TlMoO2(PO4) (Fddd): calculated and measured properties

Volume. Calculations give 15.01 Å³/atom with DFT (r2SCAN). Measurements give 14.89 Å³/atom (diffraction).